DFT results

| crystal | space group | system | experiment | method | remark | result |
|---|---|---|---|---|---|---|
| SeTeZn$_2$ | Pmn2$_1$ | - | - | MACE-MPA-0 (machine-learned potential) | - | min. optical phonon freq. at Γ (imag. as negative) 40.84 cm⁻¹ |
| PtNiGe (platinum nickel germanide) | I$\bar{4}$m2 | - | - | GGA-PBE | - | a-axis length 3.869 Å; lattice parameter c 6.206 Å |
| GeRu$_2$Si | P2$_1$ | - | RuSi0.5Ge0.5 (alloy, P213): band gap 0.2 eV (electrical transport) | PBE0+D3(BJ) | doubtful: the step to a band edge, which was taken from another method's bands, may not hold here | theoretical E$_{gap}$ 1.2 eV |
| C40 Si$_2$Ta(0001) surface | - | 10.9 Å film | - | GGA-PBE | doubtful: it includes the strain energy of another functional's geometry | surface formation energy 2.3 J m-2 |
| RuB2 | Pmmn | (100) surface, 5.7 Å film | - | MACE-MPA-0 (machine-learned potential) | - | surface formation energy 2.3 J m-2 |
| CaCu2O3 | Pmmn | neutral O vacancy (4-fold site), 24-atom cell | - | GGA-PBE | - | greatest distance moved by any host atom 0.297 Å |
| Al3GaAs4 | Pm-3m | - | - | GGA-PBEsol | - | electronic density of states near the Fermi level (within about 0.4 eV) 0.422 states/eV per atom |
| Al3GaSb3Bi | Pmm2 | - | - | GGA-PBEsol | - | crystallographic density D$_x$ 5.056 g/cm^3; avg. NN distance r$_{NN}$ 2.672 Å; a-axis length 4.388 Å; unit cell dimension b 8.779 Å; lattice parameter c 6.181 Å; mean nearest-neighbour (NN) distance of gallium for a coordination number of 4 2.662 Å |